First-principles data

Task: estimate the DFT-r2SCAN result for NiSrS3 (space group P63/mmc).
Answer: theoretical band gap 0.00 eV

Q: What does DFT (LDA) give for omega-molybdenum?
A: The theoretical band gap is 0.00 eV.
Measurements on Mo (phase not stated) find a band gap of 0 eV (a metal, no gap).

Q: What does PBEsol+DMFT give for InTlNb6 (space group Pm-3) (1/1 superlattice)?
A: The theoretical band gap is 0.00 eV.

Task: estimate the HSE06+D3(BJ) result for PbSnO2 (space group P21/m) (2/2 superlattice).
Answer: theoretical band gap 1.04 eV

Task: estimate the revM11 result for SnSeS (space group P3m1) (2/2 superlattice).
Answer: theoretical band gap 5.79 eV
Measurements on SnSeS (alloy, P-3m1) find a band gap of 1.59 eV (nanostructure, diffuse reflectance).

Task: estimate the HSE12s result for AlSn2Ni2 (space group P-3m1).
Answer: theoretical band gap 0.00 eV

Q: What does DFT (LDA) give for Cu3KRbCsAsP (space group R3m) (1/1 superlattice)?
A: The theoretical band gap is 1.27 eV.

Q: What does PBEsol+DMFT give for CrTiLiNaSe4 (space group P2/m) (1/1 superlattice)?
A: The theoretical band gap is 0.00 eV.

Task: estimate the DFT-HSE06 result for GaAlSe3 (space group Pmm2) (2/2 superlattice).
Answer: theoretical band gap 1.90 eV

Q: What does DFT-HSE06 give for ordered RbSr0.5Ca0.5As0.5P0.5 (space group Pm) (2/2 superlattice)?
A: The theoretical band gap is 1.82 eV.

Task: estimate the DFT-r2SCAN result for AlPdCaSi (space group R3m).
Answer: theoretical band gap 0.00 eV

Q: What does HSE12s give for CuYMgAs2 (space group P3m1)?
A: The theoretical band gap is 0.84 eV.

Q: What does LDA (VWN) give for a 2D sheet of ordered Ga0.5Al0.5Se0.5S0.5 (2L, θ = 180°, Se atop Se)?
A: The theoretical band gap is 1.48 eV.

Task: estimate the DFT-HSE06 result for GdH3 (gadolinium trihydride) (space group P63/mmc).
Answer: theoretical band gap 0.00 eV
As measured, GdH3 (P-3c1) has an optical gap of 2.55 eV (at an unstated temperature, by optical transmission, on a film).

Task: estimate the vdW-DF-cx result for SbGaSe2Te (space group R3m) (remark: doubtful: the gap is so narrow that the bands may be crossed or inverted).
Answer: theoretical band gap 0.10 eV

Task: estimate the TPSS result for FeNbZr (space group P4/mmm) (1/1 superlattice).
Answer: theoretical band gap 0.00 eV

Task: estimate the DFT-HSE06 result for ordered Al0.5In0.5B2 (space group Pmmm) (1/1 superlattice).
Answer: theoretical band gap 0.00 eV

Q: What does HSEsol give for BiIn2CoLa (space group P4/mmm)?
A: The theoretical band gap is 0.00 eV.

Task: estimate the DFT-HSE06 result for AuTa3 (space group P4/mmm).
Answer: theoretical band gap 0.00 eV
In experiments on AuTa3 (A15, Pm-3n), the band gap is 0 eV (a metal, no gap).

Q: What does LDA (VWN) give for SnPb3SeSTe2 (space group Pm) (2/2 superlattice) (remark: doubtful: the cells may differ in a second way, such as a distortion that only some of them made, so their differences needn't come from the stated change)?
A: The theoretical band gap is 0.42 eV.

Task: estimate the optB88-vdW+U result for fluorite-type tin dioxide (space group Fm-3m).
Answer: theoretical band gap 0.00 eV
Experiment gives SnO2 (P42/mnm) a band gap of 3.5 eV (n-type electrode).

Task: estimate the DFT-PBEsol result for Nb2Hf (space group Cmcm).
Answer: theoretical band gap 0.00 eV

Task: estimate the r2SCAN0 result for ordered SrSe0.25S0.25Te0.5 (space group Pmm2).
Answer: theoretical band gap 3.42 eV

Q: What does r2SCAN+rVV10 give for B11 AuTi?
A: The theoretical band gap is 0.00 eV.